Sr2CuO3 (Immm), (001) biaxial strain, ε = -1.2% by SevenNet-0 (machine-learned potential) → total energy per atom referenced to zero strain 2.201 meV atom⁻¹, ⟨σ_∥⟩ (tension positive) -2.012 GPa
VSe (P63/mmc), (0001) biaxial strain, ε = -0.8% by TPSS (remark: not the ground state) → density of electronic states g(E) within roughly 0.2 eV on either side of the Fermi level 0.605 states/eV per atom, mean Fermi velocity ⟨v_F⟩ 2.657 10⁵ m/s, spin polarization ratio near the Fermi energy 36.66 %, maximum atom-resolved spin moment 2.386 μB
BaSrAgGe (R3m) by HSE06 → mean atomic volume 40.0 Å3/atom
SrMgZn2HF7 (Amm2) by HSE06 → ω_max(Γ) of the simulation cell 1252 cm⁻¹
YCuAl5 (P4/mmm) by LDA (remark: doubtful: it includes the strain energy of another functional's geometry) → formation energy -0.31 eV/atom
NbNiIrPt (Pmmm) by AM05 → density of electronic states g(E) within roughly 0.2 eV on either side of the Fermi level 0.400 states/eV per atom, mean Fermi velocity ⟨v_F⟩ 3.436 10⁵ m/s, arithmetic mean of the Voigt and Reuss shear moduli 139.9 GPa, Young's modulus (Voigt–Reuss–Hill average) 360.9 GPa, ν_VRH 0.290, speed of sound (longitudinal, polycrystalline) 5.455 km/s
CaBe2PAs (I4mm), on the lattice of SrBe2PAs by MN12-SX → calculated band gap E_g 1.35 eV
Sr8CoIrAu2 (I4/mmm) by SevenNet-0 (machine-learned potential) → formation energy -0.25 eV/atom
Cu2ZnGeSe3Te (Cm) by PET-OMat-S (machine-learned potential) (remark: without LO-TO splitting) → highest-frequency Γ mode without LO–TO splitting 238 cm⁻¹
InGaZnO4 (R3m), (10-10) in-plane biaxial strain of +1%, no out-of-plane cell relaxation by r2SCAN → mean nearest-neighbor separation 1.999 angstrom, minimum first-shell distance around In 2.199 angstrom, longest In–neighbour distance in the first coordination sphere 2.212 angstrom
Mg2ScIn (P4/mmm) by PBEsol → density of electronic states g(E) within roughly 0.2 eV on either side of the Fermi level 0.564 states/eV per atom, mean Fermi velocity ⟨v_F⟩ 5.488 10⁵ m/s, arithmetic mean of the Voigt and Reuss shear moduli 27.96 GPa, Young's modulus (Voigt–Reuss–Hill average) 71.91 GPa, elastic modulus C11 76.07 GPa, elastic modulus C12 65.61 GPa
Ta4AuIn3 (P4/mmm) by SevenNet-l3i5 (machine-learned potential) → softest optical mode frequency at q = 0 (negative if unstable) 32.18 cm⁻¹
LiCu3 (Pm-3m), +2.4% shear, axes [110] and [001] by LAK → density of electronic states g(E) within roughly 0.2 eV on either side of the Fermi level 0.347 states/eV per atom, total energy per atom referenced to zero strain 1.036 meV atom⁻¹, τ_shear 1.227 GPa
ordered HfSe2I0.5Br1.5 (P1) by BEEF-vdW → electron effective mass 0.92 m₀
MgGdCu2 (Fm-3m) by HISS → bulk modulus B 65 GPa
TaCu3 (P-6m2) by MS2 → mean atomic volume 13.3 Å3/atom
MoSnS4 (I-4) by PBEsol (remark: doubtful: the cell is unstable against strain in DFT) → elastic modulus C11 15.76 GPa, elastic modulus C12 7.87 GPa, elastic modulus C13 11.43 GPa, elastic modulus C33 26.63 GPa, elastic modulus C44 -21.61 GPa
ordered Li0.5K0.5AlS2 (I-4) by HSE06 → calculated band gap E_g 4.59 eV
NaGeH (P21/m) by WC (remark: doubtful: the gap is so narrow that the bands may be crossed or inverted) → calculated band gap E_g 0.10 eV
ordered Sn0.75Ge0.25S0.5Se1.5 (P3m1), under uniaxial strain of +2.4% in the [1-100] direction by LDA → calculated band gap E_g 0.00 eV
TaO (P4/nmm), +1.2% uniaxial strain along [001] by optPBE-vdW → mean atomic volume 11.8 Å3/atom; vs observed: unstrained TaO (Fm-3m): volume 10.50 Å³/atom (diffraction)
LaZrPO6 (P312) by r2SCAN+D3(BJ)-ATM (remark: without LO-TO splitting) → highest-frequency Γ mode without LO–TO splitting 747 cm⁻¹
Na4GaI5 (I4/m) by SCAN → electron effective mass 0.37 m₀
BaSi4O9 (C2), lattice parameters set to PbSi4O9 values by r2SCAN (remark: without LO-TO splitting) → highest-frequency Γ mode without LO–TO splitting 1061 cm⁻¹